First-principles data

Formula  Symmetry  System  measured  Method  Remark  Result
rhombohedral sodium niobate  R3c, no. 161  (11-20) slab, 8.1 Å film  -  PET-OMat-S+D3(BJ) (machine-learned potential)  -  surface energy 1.16 J/m²
AgNa₅O₂Te  P4/mmm, no. 123  neutral Te monovacancy (V_Te), 36-atom cell  -  GGA-PBE  -  theoretical widest gap near the Fermi level 0.872 eV; theoretical gap between filled and empty levels 0.131 eV
CSi₄  R3m, no. 160  -  -  r²SCAN  -  volume 15.9 Å³ per atom
Al₂NbNi  I-4m2, no. 119  (100) slab, 7.5 Å film  -  GGA-PBEsol  -  surface energy 2.01 J/m²
zinc-blende germanium carbide  -  Ga substitutional on Ge (Ga_Ge), 1 in 16  -  GGA-PBEsol  -  substitution energy 0.99 eV
CaPd2Ge2  I4/mmm  (100) surface, 4.3 Å film  bulk CaPd2Ge2 (I4/mmm): band gap 0 eV (a metal, no gap)  GGA-PBEsol  -  theoretical band gap 0.00 eV
Ga5Sb4Bi  R3m  -  -  SevenNet-l3i5 (machine-learned potential)  without LO-TO splitting  highest zone-center phonon 178 cm⁻¹
Si₈Ti₃Zr  Amm2, no. 38  neutral Si monovacancy (V_Si) (next to 6 Si, 4 Ti and 2 Zr), 36-atom cell  -  r²SCAN  -  density of states within about 0.4 eV of the Fermi level 0.285 states/eV per atom